DFT results

- intermetallic Nb₃Ga₂ (space group No. 127): PBEsol volume per atom 16 A^3/atom [experiment: volume 16.77 Å³/atom (diffraction)]
- intermetallic WTaPd₄ (space group No. 123): r²SCAN volume per atom 15 A^3/atom
- Ag₄InSn₂Sb (silver indium tin antimonide) (space group No. 139): r2SCAN+rVV10 volume per atom 23 A^3/atom
- Zn₂Cd₄Se₃Te₃ (space group No. 8): PET-OMat-S (machine-learned potential) volume per atom 31 A^3/atom